[DFT-r2SCAN] AuSnSb8 (space group R-3m): average volume per atom = 27.9 A^3/atom
[r2SCAN+rVV10] BiMgI2 (space group R-3m, no. 166): average volume per atom = 36.2 A^3/atom
[DFT-r2SCAN] BaTiCuAs2 (space group I-4m2, no. 119): r.m.s. velocity on the Fermi surface = 2.59 10⁵ m/s, intermediate-to-minimum plasma frequency ratio = 1.6
[r2SCAN, from the optical spectrum] Y2Os3Be (space group R-3m, no. 166): plasma frequency of the Drude term = 3.94 eV
[at 0 K, r2SCAN] RbAu(IO3)4 (space group C2, no. 5): max. clamped EO coefficient rij = 15.21 pm/V, max. n³r^S = 105.1 pm/V, constant-strain n³r normalised by the permittivity along the field for the most favourable direction = 10.88 pm/V
[DFT-r2SCAN] Li4Cu3AlP4 (space group P-43m, no. 215): net spin moment = 0.00 μB/atom
[r2SCAN+rVV10] Ga2GeTe (space group Pmc21): mass per unit volume = 5.38 g cm⁻³, ΔE vs. competing phases = 16 meV atom⁻¹, crystal binding energy relative to isolated atoms = 3.36 eV per atom
[DFT-HSE06] rock-salt YN (space group Fm-3m): average volume per atom = 14.6 A^3/atom [experiment: volume = 14.50 Å³/atom (diffraction)]
[DFT-r2SCAN] Pt5ZnP (space group P4/mmm, no. 123): mass per unit volume = 16.96 g cm⁻³, ΔE vs. competing phases = -44 meV atom⁻¹, crystal binding energy relative to isolated atoms = 5.22 eV per atom, electronic DOS g(EF) = 0.40 per eV per atom
[DFT-PBEsol] ThPaPt2 (space group P21/c, no. 14): min. plasma freq. over all directions = 1.70 eV, ħω_p (largest principal component) = 2.50 eV, r.m.s. velocity on the Fermi surface = 1.73 10⁵ m/s, bulk resistivity times mean free path, ρ0λ = 20.7 10⁻¹⁶ Ω m², product of bulk resistivity and mean free path along the most favourable axis = 14.9 10⁻¹⁶ Ω m², ρλ along the worst axis = 30.4 10⁻¹⁶ Ω m²
[DFT-r2SCAN] NbNi6Al (space group P63/mmc, no. 194): electron velocity at the Fermi level = 4.31 10⁵ m/s
[r2SCAN+rVV10] TiV4B4P3 (space group P-6m2): mass per unit volume = 5.10 g cm⁻³, ΔE vs. competing phases = 18 meV atom⁻¹, crystal binding energy relative to isolated atoms = 5.96 eV per atom, electronic DOS g(EF) = 0.31 per eV per atom
[r2SCAN+rVV10] ZnGeTe5 (space group I-4) (remark: without LO-TO splitting): highest-frequency Γ mode without LO–TO splitting = 233 1/cm
[DFT (LDA)] tungsten dioxydifluoride (space group Cmcm, no. 63): average volume per atom = 12.2 A^3/atom
[anisotropic Eliashberg theory in r2SCAN] Sc3Mg2In (space group P-3m1, no. 164): Tc within anisotropic Migdal-Eliashberg theory at the r2SCAN level = 0.0 K
[r2SCAN, of the electrons alone, at long wavelengths] LiSrAs (space group P63/mmc): n_max − n_min = 0.251, refractive index = 2.743